First-principles data

Task: estimate the SevenNet-l3i5 (machine-learned potential) result for tetragonal RuSn2 (space group I4/mcm).
Answer: elastic stiffness c44 16.08 GPa, Poisson's ratio (Hill) 0.391, longitudinal sound velocity v_l (polycrystalline) 3.803 km/s, polycrystalline shear wave velocity 1.609 km/s and θ_D from elastic constants 199.3 K

Q: What does HSE06 hybrid DFT give for the (010) orthorhombic Ta5W surface (space group Cmmm) (13.9 Å thick film)?
A: The work function is 4.9 eV.

Q: What does DFT-LDA give for the neutral tantalum vacancy (VTa) in cubic TiTaNbIr (space group F-43m) (32-atom cell, μ_i = μ_i(pure element)) (remark: doubtful: it includes the strain energy of another functional's geometry)?
A: The defect formation enthalpy ΔH_f is 3.7 eV.

Q: What does DFT (PBEsol) give for Ge substituting for Sn in Sn2Zr3Se8 (space group C2/m) (1 in 4)?
A: The a-axis length is 14.38 Å, the b is 7.607 Å, the lattice constant c is 6.651 Å, the avg. dopant–NN distance (6 neighbors) is 2.899 Å and the per-atom volume change ΔV/V_0 is -0.674 %.

Task: estimate the r2SCAN meta-GGA result for the (100) tetragonal WRhNi6 surface (space group I4/mmm) (9.1 Å thick film).
Answer: density of states N(E) averaged over approximately E_F ± 0.2 eV 1.082 states/eV per atom, spin polarization P close to the Fermi level -37.69 % and largest atomic spin magnetic moment 0.676 Bohr magnetons

Q: What does optB88-vdW give for a neutral Zr-on-Ru antisite in ZrRuIrAl (space group F-43m) (32-atom cell, from the pure elements) (remark: doubtful: it includes the strain energy of another functional's geometry)?
A: The defect formation enthalpy ΔH_f is 2.6 eV.

Task: estimate the HSE06 hybrid DFT result for Mg substituting for Al (site 4 of 6) in GaAl3N3P (space group Cm) (1 in 18) (remark: doubtful: it includes the strain energy of another functional's geometry).
Answer: substitution energy E_sub 0.7 eV

Task: estimate the HSE06 hybrid DFT result for cubic Sr2OsH6 (space group Fm-3m).
Answer: V/N 12 Å^3/atom

Task: estimate the r2SCAN+D3(BJ) result for the neutral hafnium vacancy (VHf) in cubic Hf6In2N (space group Fm-3m) (36-atom cell, μ_i = μ_i(pure element)).
Answer: defect formation enthalpy ΔH_f 2.2 eV

Task: estimate the r2SCAN meta-GGA result for rhombohedral Ga3Al3B2P8 (space group R3m).
Answer: theoretical maximum bandgap in the neighbourhood of the Fermi energy 0.967 eV and theoretical energy gap between occupied and unoccupied states 0.967 eV

Q: What does r2SCAN+rVV10 give for monoclinic MoBr4 (space group C2/m)?
A: The a-axis length is 12.20 Å, the b is 6.928 Å, the lattice constant c is 8.609 Å, the ρ is 5.077 g/cm^3, the nearest-neighbor distance averaged over all atoms is 2.505 Å and the interaxial angle β in the conventional cell is 131.7 °.

Task: estimate the HSE03 result for monoclinic HfZrS2Se2 (space group C2/m).
Answer: theoretical minimum vertical band gap 1.312 eV and directionally averaged hole effective mass (harmonic mean) 0.672 m_e

Task: estimate the r2SCAN+D3(BJ)-ATM result for tetragonal Zr3Te (space group P4/mmm).
Answer: ΔH_f -0.5 eV/atom

Task: estimate the DFT-LDA result for a neutral zirconium-on-tantalum antisite defect (ZrTa) (site 1 of 3) in trigonal ZrTaC2 (space group P3m1) (36-atom host supercell).
Answer: density of states N(E) averaged over approximately E_F ± 0.4 eV 0.269 states/eV per atom

Task: estimate the DFT (PBEsol) result for hexagonal Zr4SnPN2 (space group P-6m2).
Answer: ΔH_f -1.5 eV/atom

Q: What does DFT-LDA give for the (100) tetragonal LaRu2Ge2 surface (space group I4/mmm) (4.3 Å thick film)?
A: The work function is 4.4 eV.

Q: What does MACE-MPA-0 (machine-learned potential) give for tetragonal Co4Zn (space group I4/m)?
A: The G_VRH is 66.03 GPa, the Hill-averaged Young's modulus is 175.4 GPa, the elastic stiffness c11 is 245.6 GPa, the elastic stiffness c12 is 124.3 GPa, the elastic stiffness c13 is 144.7 GPa and the elastic stiffness c33 is 217.7 GPa.

Q: What does DFT (PBEsol) give for the (101) tetragonal Ti5GeSb2 surface (space group I4/mcm) (11.5 Å thick film)?
A: The surface energy is 1.7 J/m^2.

Task: estimate the DFT (PBEsol) result for orthorhombic ScZrGe4 (space group Amm2).
Answer: ΔH_f -0.7 eV/atom

Task: estimate the DFT (PBEsol) result for a neutral tin interstitial (Sn_i) in monoclinic SnGe5Se3Te3 (space group Cm) (36-atom cell, μ_i = μ_i(pure element)) (remark: doubtful: a label or description may not fit the structure that was computed).
Answer: defect formation enthalpy ΔH_f 1.8 eV

Task: estimate the r2SCAN meta-GGA result for a neutral P vacancy (next to 2 Ga and 2 In) in In3GaP2Sb2 (space group Pm) (32-atom cell, from the pure elements).
Answer: defect formation enthalpy ΔH_f 1.4 eV

Task: estimate the DFT (PBEsol) result for FeCuTi4Si4 (space group Cm).
Answer: theoretical bandgap energy 0.0 eV

Q: What does SG4 give for trigonal Ta3Nb2VC6 (space group P3m1)?
A: The density of states N(E) averaged over approximately E_F ± 0.4 eV is 0.371 states/eV per atom.

Q: What does ωB97X give for triclinic Cs2BaCd2Te4 (space group P-1)?
A: The theoretical maximum bandgap in the neighbourhood of the Fermi energy is 6.281 eV and the theoretical energy gap between occupied and unoccupied states is 6.281 eV.

Task: estimate the DFT (PBEsol) result for orthorhombic VAu2 (space group Cmcm).
Answer: b 4.788 Å, lattice constant c 4.731 Å, ρ 15.32 g/cm^3, nearest-neighbor distance averaged over all atoms 2.747 Å and mean Au–neighbor distance (10 nearest neighbors) 2.801 Å
Experiment gives VAu2 (Cmcm) a = 8.482, b = 4.81, c = 4.684 Å (diffraction, on the paper's own axes).

Q: What does DFT (PBEsol) give for the (001) orthorhombic MgLa3Al surface (space group Cmcm) (5.4 Å thick film)?
A: The surface energy is 0.8 J/m^2.

Task: estimate the DFT (PBEsol) result for a nitrogen dopant on an oxygen site (NO) (site 1 of 3) in monoclinic CaHfGeO5 (space group C2/c) (on 1 of 20 sublattice sites).
Answer: total spin moment m_s of the cell 1 Bohr magnetons and largest atomic spin magnetic moment 0.666 Bohr magnetons

Task: estimate the r2SCAN meta-GGA result for the neutral scandium vacancy (VSc) (10-fold site) in monoclinic Sc8AgGa2 (space group C2/m) (33-atom cell, μ_i = μ_i(pure element)).
Answer: defect formation enthalpy ΔH_f 0.8 eV

Task: estimate the DFT (PBEsol) result for monoclinic MnFe3Ni2 (space group C2/m) (remark: doubtful).
Answer: ΔH_f 0.0 eV/atom

Task: estimate the PBEsol+DMFT result for hexagonal Zr3Ti3GaBi2 (space group P-62m).
Answer: largest persistent d-electron local moment in the paramagnet 0.113 Bohr magnetons, max. d-shell μ_inst 1.648 Bohr magnetons and quasiparticle mass enhancement 1.091

Q: What does vdW-DF-cx give for rhombohedral CaMnF6 (space group R-3)?
A: The largest atomic spin magnetic moment is 2.598 Bohr magnetons.

Task: estimate the DFT (PBEsol) result for Mg substituting for Ca in Ca2LaAl9 (space group R-3m) (1 in 8).
Answer: density of states N(E) averaged over approximately E_F ± 0.4 eV 0.444 states/eV per atom